Simulation summary

We ran DD-RSH-CAM on K substituting for Rb in Rb2AsH (space group Cmcm) (1 in 16) and found that its theoretical widest gap near the Fermi level is 2.561 eV and its theoretical gap between filled and empty levels is 2.561 eV.
We ran GGA-PBEsol on the (1 0 0) surface of Ir5Ru4V4 (space group #87) (film thickness 4.8 Å) and found that its density of states within about 0.2 eV of the Fermi level is 1.142 states/eV per atom, its spin polarisation near the Fermi level is 12.36 % and its largest spin moment on one atom is 0.595 μB.
We ran GGA-PBEsol on La8GeSe4S3 (space group #166) and found that its bulk modulus is 78 GPa.
When the (100) surface of MgZn2Se3 (space group I-4m2) (10.1 Å film) is calculated with GGA-PBEsol, the surface energy is 0.44 J/m².
When the (1 1 0) surface of VBaS3 (space group #20) (film thickness 11.4 Å) is calculated with r2SCAN meta-GGA, the electron affinity is 3.25 eV.
When the (0 0 1) surface of Pt2Ta (space group #63) (film thickness 7.1 Å) is calculated with HSE06 hybrid DFT (remark: doubtful: it includes the strain energy of another functional's geometry), the surface energy is 2.02 J/m².
We ran GGA-PBEsol on the point defect Pb_{Sn} in SnZnCs2Te4 (space group #121) (1 out of 4) and found that its substitution energy is 0.66 eV.
When the point defect Cd_{Zn} (site 1 of 3) in Zn11Ca (space group #141) (1 out of 22) is calculated with DFT-LDA (remark: doubtful: it includes the strain energy of another functional's geometry), the substitution energy is 0.07 eV.
When the (110) surface of CsLiSeO4 (space group F-43m) (14.4 Å film) is calculated with r²SCAN+rVV10, the theoretical smallest direct gap is 4.337 eV.
We ran GGA-PBEsol on NpCs2Br6 (space group #225) and found that its largest spin moment on one atom is 2.946 μB.
We ran HSE06 hybrid DFT on P substituting for Te in Cu2CdGeSe3Te (space group Cm) (1 in 4) and found that its theoretical widest gap near the Fermi level is 0.760 eV and its theoretical gap between filled and empty levels is 0.000 eV.
We ran HSE06 hybrid DFT on CuMoO4 (space group C2/c) and found that its magnetic moment is 0.17 μB per atom.
We ran DD-r²SCANH on the neutral point defect Xe_{i} in AgMgKS2 (space group #13) (40-atom simulation cell) and found that its theoretical widest gap near the Fermi level is 4.388 eV and its theoretical gap between filled and empty levels is 4.388 eV.
We ran r2SCAN meta-GGA on YbCs2BrCl3 (space group #71) and found that its density is 4.034 g/cm³, its mean distance to the nearest neighbour is 2.912 Å, its lattice constant a is 5.324 Å, its lattice constant b is 5.584 Å, its lattice constant c is 17.31 Å and its mean distance from Cl to its nearest neighbour is 2.681 Å.
We ran rVV10 on a nanosheet of VTeSe4 (space group #12) (1-layer) and found that its formation energy is -0.15 eV per atom.
When the (001) surface of VW5Mo6 (space group Immm) (6.6 Å film) is calculated with PET-OMAD-S (machine-learned potential), the surface energy is 3.29 J/m².
When ordered AuAl0.5Ga0.5S2 (space group #23) is calculated with HSE06+D3, the bulk modulus is 24 GPa.
When IrScY (space group #189) is calculated with GGA-PBEsol, the lowest optical phonon at the zone centre (negative if imaginary) is 55.07 cm⁻¹.
We ran MACE-MPA-0 (machine-learned potential) on the neutral point defect Ga_{Zr} (site 1 of 2) in SnGaZr4N2 (space group #187) (32-atom host supercell, chemical potentials taken from the elemental phases) and found that its formation energy is 3.08 eV.
We ran optB86b-vdW on YTiIr2Al (space group I-4m2) (remark: doubtful: it includes the strain energy of another functional's geometry) and found that its formation energy is -0.89 eV per atom.
When the neutral point defect Ag_{La} (17-fold site) in Zn6Ag5La3 (space group #12) (28-atom host supercell, chemical potentials taken from the elemental phases) is calculated with GGA-PBEsol, the formation energy is 2.14 eV.
We ran N12 on the neutral point defect Va_{Ni} (site 1 of 2) in NiCoFeB3 (space group #8) (36-atom host supercell, chemical potentials taken from the elemental phases) (remark: doubtful: it includes the strain energy of another functional's geometry) and found that its formation energy is 2.68 eV.
When a (010) film of SrMg5In6 (about 7 Å thick ({110} on the underlying tetragonal axes), with Ga for the outermost In) is calculated with r2SCAN meta-GGA (remark: doubtful), the density of states within about 0.2 eV of the Fermi level is 0.463 states/eV per atom.
When the point defect Pb_{In} in InNi4Pd (space group #216) (1 out of 4) is calculated with HISS, the density of states within about 0.4 eV of the Fermi level is 0.555 states/eV per atom.
We ran HSE06 hybrid DFT on the neutral point defect Va_{La} in PtLa2Ba (space group #166) (28-atom simulation cell) and found that its density of states within about 0.4 eV of the Fermi level is 1.074 states/eV per atom.
When the (11-20) surface of Ga2In2N3As (space group #156) (film thickness 7.1 Å) is calculated with HSE06 hybrid DFT (remark: doubtful: it includes the strain energy of another functional's geometry), the surface energy is 0.68 J/m².
When the neutral point defect Al_{As} (site 3 of 3) in Al5InAs6 (space group #1) (36-atom host supercell, chemical potentials taken from the elemental phases) is calculated with GGA-PBEsol (remark: doubtful), the formation energy is 3.52 eV.
We ran HSE06 hybrid DFT on AgKCO3 (space group #73) and found that its lattice constant a is 5.844 Å, its lattice constant b is 6.091 Å and its lattice constant c is 20.46 Å. Experimentally, it has a = 5.775, b = 5.944, c = 20.389 Å (293 K, diffraction, on the paper's own axes).
When the point defect W_{Ta} in TaGaO4 (space group #109) (1 out of 8) is calculated with r2SCAN meta-GGA, the net spin moment of the cell is 1 μB.
When the point defect Zn_{Si} (site 2 of 2) in 4H-SiC (1 out of 16) is calculated with MS1 (remark: doubtful: it includes the strain energy of another functional's geometry), the substitution energy is 4.38 eV.
We ran BEEF-vdW on the neutral point defect Va_{Ag} in Zn7Ag2 (space group #162) (27-atom simulation cell) and found that its density of states within about 0.4 eV of the Fermi level is 0.317 states/eV per atom.
When Sb substituting for Ta in L12 TaCo3 (space group Pm-3m) (1 in 8) is calculated with r2SCAN meta-GGA, the lattice constant a is 3.606 Å, the mean distance from the doped site to its 12 nearest neighbours is 2.572 Å and the change in volume per atom is 0.498 %.